DFT results

r2SCAN+rVV10 run on Bi2OCl2F2 (P21/m), (001) surface finished: surface energy γ = 0.27 J m-2
r²SCAN run on ZnZrN2 (Pna21) finished: calculated density = 5.66 g/cm³, energy relative to the most stable decomposition products = 59 meV/atom, atomisation energy per atom = 5.25 eV/atom
r2SCAN+rVV10 run on Ta5ReSe3 (Pmmn) finished: V/N = 18.6 Å^3/atom
r²SCAN run on LiCu2O2 (Cmmm) finished: calculated density = 5.70 g/cm³, energy relative to the most stable decomposition products = 25 meV/atom, atomisation energy per atom = 4.09 eV/atom, N(EF) = 0.32 per eV per atom
r²SCAN run on barium monoaluminate (BaAl2O4) (R-3) finished: net magnetic moment μ = 0.00 Bohr magnetons per atom
HSE run on Lu2BiOF7 (P1) finished: calculated E_gap = 6.36 eV
r²SCAN run on KPtIO6 (P312) finished: E_form = -0.78 eV/atom
r2SCANh run on ZnGaBS4 (P222) finished: E_form = -0.71 eV/atom
r²SCAN run on HfNi2Si4 (Cmcm) finished: E_form = -0.53 eV/atom
r2SCAN+rVV10 run on Li6AsTeI (Cmcm) finished: V/N = 21.7 Å^3/atom
GGA-PBE run on Cs3LiVS5 (C2/m) finished: calculated density = 2.94 g/cm³, energy relative to the most stable decomposition products = 27 meV/atom, atomisation energy per atom = 3.62 eV/atom
HSE run on K2CuAlP2 (P4_2/m) finished: E_form = -0.54 eV/atom
r2SCAN+U run on CdFeF4 (I4/mcm) finished: net magnetic moment μ = 0.00 Bohr magnetons per atom
optB86b-vdW run on LiTiPtIn (F-43m) finished: E_form = -0.66 eV/atom
r²SCAN run on RbDyZnTe3 (Cmcm) finished: E_form = -1.30 eV/atom
GGA-PBE run on FeCoRuGe (F-43m) finished: net magnetic moment μ = 1.20 Bohr magnetons per atom; vs experimental value: saturation moment per atom = 1.25 μB (5 K, isothermal magnetisation)